First-principles data

| Compound | Space group | Case | Functional | Result | expt. |
|---|---|---|---|---|---|
| CaSiF₆ (calcium hexafluorosilicate) | Fm3̄m, #225 | - | r²SCAN | electron band mass 0.63 m_0 | - |
| HfN (hafnium nitride) | Fm3̄m, #225 | on the lattice of HfC | PBEsol | electronic DOS in a window of about ±0.2 eV centered on the Fermi energy 0.328 states/eV per atom; mean Fermi speed 10.34 10⁵ m/s; directionally averaged bare plasma frequency 8.823 eV; orientationally averaged ρλ figure of merit 6.835 10⁻¹⁶ Ω m² | HfN (Fm-3m): plasma energy 7.3 eV (film, 295 K, Drude-Lorentz fit to published optical spectra) |
| NaCl-type lithium iodide | - | - | PBE | cell volume per atom 27.3 Å3/atom | volume 27.00 Å³/atom (diffraction) |
| antifluorite sodium oxide | - | at 2.5 GPa | PET-OMAD-S (machine-learned potential) | aggregate compressional wave velocity V_P 6.364 km s⁻¹; S-wave velocity of the polycrystalline material 3.581 km s⁻¹; Debye temperature (elastic) 498.1 K | - |
| zincblende boron nitride | - | at 20 GPa | PBEsol | cell volume per atom 5.6 Å3/atom | BN (F-43m) at ambient pressure: volume 5.91 Å³/atom (diffraction) |
| W₂N (ditungsten nitride) | I4₁/amd, #141 | on the lattice of Ti2N | PBEsol | electronic DOS in a window of about ±0.2 eV centered on the Fermi energy 0.722 states/eV per atom; directionally averaged bare plasma frequency 5.921 eV; basal-plane Drude plasma energy ħω_p 5.692 eV; free-carrier plasma energy in the c direction 6.355 eV; orientationally averaged ρλ figure of merit 7.074 10⁻¹⁶ Ω m²; product of resistivity and electron mean free path in the ab plane 7.327 10⁻¹⁶ Ω m² | - |
| AlB2-type TaB2 | P6/mmm | - | PBEsol | Debye temperature (elastic) 658.0 K | Debye temperature 545 K |
| bromellite (beryllium oxide) | - | - | HSE06 | computed band gap 9.52 eV | band gap 10.6 eV (wurtzite) |